Computed values

With r²SCAN+U, we obtain for NaSrFeIrO₆ (P2₁, #4) a largest atomic moment of 3.87 μB, a magnetisation of 0.00 T and a lead of parallel spins over the best other order of -37 meV per magnetic atom.
With PBE, we obtain for the sodium gallium selenide NaGaSe₂ (I4̄2d, #122) a volume of 28 Å³ per atom.
Calculations on Pb2ThXeO4 (P4/mmm) with HSE06 yield a calculated least direct gap of 3.34 eV.
Calculations on ordered Cs₁.₅Rb₀.₅NiO₃ (Pm, #6) with r²SCAN+U yield a magnetic moment of 0.0 μB per atom.
With r²SCAN+D4, we obtain for (NH₄P)(PNH₂F₂) (Pc, #7) a magnetic moment of 0.0 μB per atom.
With PBE, we obtain for LaCoGe (P213) a bulk modulus of 85 GPa.
With r²SCAN+U, we obtain for the cesium iron indium fluoride Cs₂FeInF₆ (Fm3̄m, #225) a magnetic moment of 0.0 μB per atom.
With HSE06, we obtain for NaErSe2 (R-3m) (remark: 4f levels left out) a calculated least direct gap of 3.74 eV.
With r²SCAN, we obtain for SiC (Pbca) a magnetic moment of 0.0 μB per atom.
Calculations on hexagonal ReB₂ with PBE yield a magnetic moment of 0.0 μB per atom.
With r²SCAN, we obtain for the nickel manganese chromium oxide NiMnCr₂O₆ (R3, #146) a density of 5.47 g/cm³, an energy above competing phases of 14 meV/atom and a cohesive energy of 5.27 eV/atom.
With PBE, we obtain for the lithium calcium arsenide LiCaAs (P6₃/mmc, #194) a formation energy of -1.0 eV per atom.
With r²SCAN+rVV10, we obtain for the lithium copper palladium chloride LiCuPd₂Cl₆ (P1̄, #2) a volume of 21 Å³ per atom.
With PBE, we obtain for Ba2Bi2O5 (P21/m) a volume of 22 Å³ per atom.
Calculations on the lithium barium chloride Li₂BaCl₄ (I4̄2m, #121) (compare: mixture) with PBEsol yield a band gap in PBEsol of 4.63 eV.
With rev-vdW-DF2, we obtain for ScTeI (Pmmn, #59) a density of 4.99 g/cm³ and an energy above competing phases of 7 meV/atom.
With PBE, we obtain for the barium tin sulfide Ba₂SnS₄ (Ama2, #40) a volume of 31 Å³ per atom. In experiments on Ba2SnS4 (Pna21), the volume is 29.54 Å³/atom (diffraction).
Calculations on CrRe3B2 (Cmmm) with r²SCAN yield a magnetic moment of 0.0 μB per atom.
With PBE, we obtain for CuAl₂O₄ spinel a formation energy of -2.2 eV per atom. Experiment gives it a formation enthalpy of -2.6984 eV/atom (298 K).
Calculations on CsEu2Br4Cl (I4/mcm) with r²SCAN+rVV10 yield a formation energy of -2.4 eV per atom.
Calculations on intermetallic PtHgGa (P4/nmm, #129) with r²SCAN yield a shear modulus of 12.5 GPa and a Young's modulus of 36 GPa.
With PBE, we obtain for the manganese indium carbide Mn₃InC (R3̄m, #166) a volume of 12 Å³ per atom.
Calculations on NaMo3S6 (P6322) with r²SCAN+rVV10 yield a magnetic moment of 0.0 μB per atom.
With r²SCAN+rVV10, we obtain for Rb2MgCl2F2 (I4/mmm) a formation energy of -2.9 eV per atom.
With r²SCAN+rVV10, we obtain for CsCl-type SrTe (Pm3̄m, #221) a density of 5.37 g/cm³, an energy above competing phases of 250 meV/atom and a cohesive energy of 4.01 eV/atom. When SrTe (Fm-3m) is measured, the cohesive energy is 660 kJ/mol, or 3.42 eV per atom (heats of formation). When SrTe (rock-salt, Fm-3m) is measured, the density is 4.83 g/cm³.
With PET-OMat, harmonic (on a structure that the potential relaxed and DFT didn't), we obtain for BaCoSiO₄ (Cc, #9) a lowest optical phonon at Γ (negative if imaginary) by a learned potential of 38 cm⁻¹, a highest phonon at Γ without the LO shift by a learned potential of 943 cm⁻¹, a lowest phonon among the waves that double the cell (negative if imaginary) by a learned potential of -22 cm⁻¹, a most imaginary phonon (negative, or 0 if there is none) by a learned potential of -22 cm⁻¹ and a top of the phonon spectrum by a learned potential of 944 cm⁻¹.
Calculations on the calcium platinum oxide Ca₄PtO₆ (R3̄c, #167) with r²SCAN yield a magnetic moment of 0.0 μB per atom.
Calculations on ordered Mg₂Cd₀.₅Zn₀.₅N₂ (Cmmm, #65) with HSE06 yield a calculated least direct gap of 2.84 eV.
Calculations on the lead copper sulfide PbCu₂S₂ (P3̄m1, #164) with r²SCAN+rVV10 yield a calculated band gap of 0.4 eV.
Calculations on the scandium nickel antimonide Sc₇Ni₆Sb₇ (I4̄m2, #119) with PBE yield a magnetic moment of 0.0 μB per atom.
With r²SCAN+rVV10, we obtain for PtC₆Bi₂ (R3̄m, #166) a density of 7.67 g/cm³, an energy above competing phases of 80 meV/atom, a cohesive energy of 6.40 eV/atom and a states at Fermi level of 0.26 per eV per atom.
With r²SCAN, we obtain for the titanium hydride TiH (Fm3̄m, #225) a volume of 9 Å³ per atom.